First-principles data

Compound  Space group  System  Functional  Remark  Result  experiment
SbOI3  C2/m  -  r2SCAN+D3(BJ)  -  density 5.468 g/cm3; average nearest-neighbour interatomic distance 2.505 Å; cell length a 14.52 Å; b-axis lattice constant 3.924 Å; c lattice constant 12.61 Å; β (conventional cell) 118.7 degrees  -
monoclinic AlBGaSb$_{3}$  Cm  P1-type order, 57% pairs of dissimilar atoms  HSE  -  density 5.231 g/cm3; average nearest-neighbour interatomic distance 2.433 Å; cell length a 7.141 Å; b-axis lattice constant 12.38 Å; c lattice constant 7.201 Å; β (conventional cell) 109.4 degrees  -
tetragonal Al$_{2}$Ir$_{2}$MnNiSc$_{2}$  P-4m2  -  GGA-PBEsol  -  density 9.331 g/cm3; average nearest-neighbour interatomic distance 2.641 Å; cell length a 4.306 Å; c lattice constant 6.161 Å; mean bond length between the Sc site and its 8 nearest neighbours 2.647 Å  -
Fe5Pt4Co  Pmmm  -  GGA-PBEsol  -  density 14.38 g/cm3; average nearest-neighbour interatomic distance 2.561 Å; cell length a 2.664 Å; b-axis lattice constant 3.650 Å; c lattice constant 13.29 Å; mean bond length between the Co site and its 12 nearest neighbours 2.573 Å  -
monoclinic In$_{6}$STe$_{2}$  C2/m  -  GGA-PBEsol  -  density 6.388 g/cm3; average nearest-neighbour interatomic distance 2.942 Å; cell length a 13.21 Å; b-axis lattice constant 4.221 Å; c lattice constant 9.128 Å; β (conventional cell) 94.43 degrees  -
tetragonal INdO  P4/nmm  -  rVV10  -  density 6.247 g/cm3; average nearest-neighbour interatomic distance 2.720 Å; cell length a 4.103 Å; c lattice constant 9.070 Å; mean bond length between the Nd site and its 4 nearest neighbours 2.355 Å  a = 4.051, c = 9.172 Å
Cr3Mg4Al4  Cm  -  r²SCAN  -  density 3.139 g/cm3; average nearest-neighbour interatomic distance 2.802 Å; cell length a 8.815 Å; b-axis lattice constant 4.206 Å; c lattice constant 10.80 Å; β (conventional cell) 107.5 degrees  -
orthorhombic As$_{4}$Ru  C222$_{1}$  -  HSE  -  density 7.150 g/cm3; average nearest-neighbour interatomic distance 2.414 Å; cell length a 5.500 Å; b-axis lattice constant 11.23 Å; c lattice constant 6.026 Å; mean bond length between the As site and its 4 nearest neighbours 2.470 Å  -
triclinic Cu$_{2}$In$_{2}$MgS$_{5}$  P1  P1-ordered  r²SCAN  -  density 4.171 g/cm3; average nearest-neighbour interatomic distance 2.351 Å; cell length a 6.782 Å; b-axis lattice constant 6.783 Å; c lattice constant 10.45 Å  -
La2Nb2C3  C2/m  -  r²SCAN  -  density 6.690 g/cm3; average nearest-neighbour interatomic distance 2.298 Å; cell length a 12.69 Å; b-axis lattice constant 3.512 Å; c lattice constant 6.101 Å; β (conventional cell) 114.2 degrees  -
tetragonal OPb  P4/nmm  -  r2SCAN+rVV10  -  density 10.05 g/cm3; average nearest-neighbour interatomic distance 2.223 Å; cell length a 3.483 Å; c lattice constant 6.079 Å; mean bond length between the Pb site and its 4 nearest neighbours 2.451 Å  density = 9.13 g/cm³ (α), a = 3.976, c = 5.023 Å (tetragonal)
tetragonal CuPd$_{5}$Ti$_{2}$  I4/mmm  -  r²SCAN  -  density 9.855 g/cm3; average nearest-neighbour interatomic distance 2.724 Å; cell length a 5.553 Å; c lattice constant 7.555 Å; mean bond length between the Ti site and its 12 nearest neighbours 2.742 Å  -
MgPd5Al2  I4/mmm  -  r²SCAN  -  density 8.604 g/cm3; average nearest-neighbour interatomic distance 2.626 Å; cell length a 4.086 Å; c lattice constant 14.11 Å; mean bond length between the Pd site and its 12 nearest neighbours 2.783 Å  -
NbFe6Ge4Si2  P6/mmm  -  GGA-PBEsol  doubtful  density 7.896 g/cm3; average nearest-neighbour interatomic distance 2.435 Å; cell length a 4.896 Å; c lattice constant 7.848 Å; mean bond length between the Nb site and its 20 nearest neighbours 2.973 Å  -
hexagonal OPt  P6$_{3}$mc  -  r²SCAN  -  density 14.36 g/cm3; average nearest-neighbour interatomic distance 1.898 Å; cell length a 2.823 Å; c lattice constant 7.073 Å; shortest Pt–X distance (X any atom) 1.898 Å  OPt (P42/mmc): density = 14.1 g/cm³
triclinic BaLi$_{2}$S$_{3}$SeSi  P1  -  r²SCAN  -  density 3.236 g/cm3; average nearest-neighbour interatomic distance 2.370 Å; cell length a 6.199 Å; b-axis lattice constant 6.202 Å; c lattice constant 6.224 Å; mean bond length between the Li site and its 5 nearest neighbours 2.814 Å  -
triclinic AgMnPd$_{4}$  P-1  -  GGA-PBEsol  -  density 11.05 g/cm3; average nearest-neighbour interatomic distance 2.715 Å; cell length a 3.833 Å; b-axis lattice constant 4.775 Å; c lattice constant 5.564 Å; mean bond length between the Ag site and its 12 nearest neighbours 2.762 Å  -
rhombohedral AgCo$_{2}$In$_{2}$Pd$_{3}$  R3m  -  r²SCAN  -  density 10.17 g/cm3; average nearest-neighbour interatomic distance 2.700 Å; cell length a 4.480 Å; c lattice constant 21.84 Å; average Co-site bond length (first coordination sphere) 2.843 Å  -
monoclinic C$_{22}$Cl$_{14}$  C2/m  -  r2SCAN+D3(BJ)  -  density 1.972 g/cm3; average nearest-neighbour interatomic distance 1.496 Å; cell length a 8.825 Å; b-axis lattice constant 8.810 Å; c lattice constant 16.48 Å; β (conventional cell) 92.06 degrees  -
monoclinic Cl$_{3}$V  C2/c  at 2 GPa  rev-vdW-DF2  -  density 2.933 g/cm3; average nearest-neighbour interatomic distance 2.223 Å; mean bond length between the V site and its 4 nearest neighbours 2.281 Å  Cl3V (R-3) at ambient pressure: density = 2.82 g/cm³ (293 K, pyknometry)
Hf2Mn3Fe  R-3m  -  GGA-PBEsol  -  density 11.84 g/cm3; average nearest-neighbour interatomic distance 2.555 Å; cell length a 4.817 Å; c lattice constant 12.10 Å; mean bond length between the Fe site and its 6 nearest neighbours 2.449 Å  -
orthorhombic As$_{6}$Hf$_{2}$Mo  C222  -  r²SCAN  -  density 9.597 g/cm3; average nearest-neighbour interatomic distance 2.722 Å; cell length a 5.104 Å; b-axis lattice constant 8.746 Å; c lattice constant 6.995 Å; mean bond length between the Hf site and its 12 nearest neighbours 2.963 Å  -
V3Nb5  P4/mmm  -  r²SCAN  -  density 7.873 g/cm3; average nearest-neighbour interatomic distance 2.729 Å; cell length a 3.183 Å; c lattice constant 12.85 Å; mean bond length between the Nb site and its 8 nearest neighbours 2.784 Å  -
HfV3SiC2  Cmcm  -  r²SCAN  doubtful  density 7.574 g/cm3  -
hexagonal Cu$_{5}$Ta  P-62m  -  r²SCAN  -  density 10.93 g/cm3; average nearest-neighbour interatomic distance 2.576 Å; cell length a 4.489 Å; c lattice constant 4.344 Å; mean bond length between the Cu site and its 12 nearest neighbours 2.613 Å  -
BaAuRhP2  I-4m2  -  GGA-PBEsol  -  density 8.098 g/cm3; average nearest-neighbour interatomic distance 2.621 Å; mean bond length between the Au site and its 4 nearest neighbours 2.428 Å  -
tetragonal ordered Ga$_{0.4}$Sc$_{0.6}$N  I4/mmm  -  HSE  -  density 5.348 g/cm3; average nearest-neighbour interatomic distance 2.158 Å; cell length a 3.122 Å; c lattice constant 21.94 Å; mean bond length between the Sc site and its 6 nearest neighbours 2.209 Å  -
orthorhombic BFe  Pnma  spins antiparallel between neighbouring (010) planes  GGA-PBEsol  -  density 7.168 g/cm3; average nearest-neighbour interatomic distance 1.954 Å  BFe (Pnma): density = 6.75 g/cm³
Mn2Co3Al  P-3m1  -  GGA-PBEsol  -  density 7.821 g/cm3; average nearest-neighbour interatomic distance 2.419 Å; cell length a 3.972 Å; c lattice constant 9.748 Å; mean bond length between the Al site and its 8 nearest neighbours 2.442 Å  -
orthorhombic Co$_{2}$TiZn$_{3}$  Cmmm  -  GGA-PBEsol  -  density 8.000 g/cm3; average nearest-neighbour interatomic distance 2.464 Å; cell length a 3.983 Å; b-axis lattice constant 9.221 Å; c lattice constant 4.091 Å; mean bond length between the Ti site and its 12 nearest neighbours 2.654 Å  -
trigonal Hg$_{2}$Pb$_{4}$Se$_{5}$Te  P-3m1  -  r²SCAN  -  density 8.600 g/cm3; average nearest-neighbour interatomic distance 3.026 Å; cell length a 4.318 Å; c lattice constant 20.96 Å; mean bond length between the Hg site and its 6 nearest neighbours 2.992 Å  -
Sn6S5  C2/m  -  GGA-PBEsol  -  density 5.599 g/cm3; average nearest-neighbour interatomic distance 2.698 Å; cell length a 6.875 Å; b-axis lattice constant 12.39 Å; c lattice constant 6.567 Å; β (conventional cell) 112.3 degrees  -